DFT results

With PET-OMAD-S (machine-learned potential), we obtain for ordered W<sub>0.75</sub>Mo<sub>0.25</sub>O<sub>3</sub> [#75] (under biaxial strain of -3% in the (001) plane) a V/N of 13.0 Å³ per atom.

Calculations on AlB<sub>5</sub>N<sub>6</sub> [#189] (uniaxial strain ε = +3% along [1-100]) with DFT-LDA (remark: doubtful) yield a directionally averaged hole effective mass (harmonic mean) of 1.042 m₀.

With DFT (PBE), we obtain for InS [#140] (uniaxial strain ε = -0.75% along [001]) a strain averaged over the two transverse directions of 0.184 %.

Calculations on Pb<sub>3</sub>Sn<sub>2</sub>ZnS<sub>6</sub> [#99] (under 1.5 GPa) with PET-OMat-S (machine-learned potential) yield a V/N of 24.4 Å³ per atom.

With PET-MAD-S 1.6 (machine-learned potential), we obtain for Si [#12] (under 10 GPa) (remark: doubtful) a V/N of 14.5 Å³ per atom. As measured, Si (Fd-3m) at ambient pressure has a volume of 20.02 Å³/atom (300 K, diffraction).

Calculations on Nb4Sb2O [P-6m2] with MS2 yield a V/N of 18.4 Å³ per atom.

With PET-MAD-S 1.6 (machine-learned potential), we obtain for ZrMoN2 [C2/m] a G<sub>Hill</sub> of 143.5 GPa and an isotropic Young's modulus in the Voigt–Reuss–Hill (VRH) scheme of 360.7 GPa.

Calculations on H [#139] (uniaxial strain ε = -1.2% along [001]) with HSE06 hybrid DFT yield a computed E<sub>gap</sub> of 10.36 eV. In experiments on unstrained H2 (solid, P63/mmc), the band gap is 15.0 eV (solid molecular hydrogen).

Calculations on InSc2BN4 [Cm] (+1.5% biaxial strain in the (010) plane, other dimensions held) with r2SCANh yield a computed E<sub>g</sub>^dir of 1.683 eV.

Calculations on Hg<sub>5</sub>Sn [#155] with optB88-vdW (remark: doubtful: it includes the strain energy of another functional's geometry) yield a heat of formation of -0.09 eV atom⁻¹.

Calculations on CuAgCr<sub>2</sub>Ti<sub>2</sub>S<sub>8</sub> [#44] (uniaxial strain ε = +3% along [100]) with r2SCAN meta-GGA yield a unit cell dimension a of 7.301 Å, a length of lattice vector b of 7.168 Å, a unit-cell edge length c of 9.926 Å, a crystal density of 4.013 g cm⁻³, a mean nearest-neighbour distance of 2.364 Å and a minimum first-shell distance around Ag of 2.422 Å.

With PET-OMAD-S (machine-learned potential), we obtain for Pd<sub>5</sub>B [#139] (uniaxial strain ε = -2.4% along [110]) a V/N of 13.6 Å³ per atom.

With rev-vdW-DF2, we obtain for LiFeS2 [P-3m1] a density of states within about 0.2 eV of the Fermi energy of 0.851 states/eV per atom, a mean carrier speed at the Fermi energy of 1.317 10⁵ m/s, a spin polarization P close to the Fermi level of -90.47 % and a highest spin magnetic moment among all atomic sites of 0.898 Bohr magnetons.

With DFT (PBE), we obtain for ordered BaHf<sub>0.5</sub>Zr<sub>0.5</sub>Te<sub>3</sub> [#164] (under 3 GPa) a density of states within about 0.2 eV of the Fermi energy of 0.387 states/eV per atom.

With r2SCAN meta-GGA, we obtain for CoNi<sub>4</sub>Si<sub>10</sub> [#166] (uniaxial strain ε = -2.25% along [0001]) a V/N of 12.6 Å³ per atom.

Calculations on ordered Zn<sub>0.5</sub>Cd<sub>0.5</sub>GeO<sub>3</sub> [#146] with DFT-LDA yield a V/N of 10.4 Å³ per atom.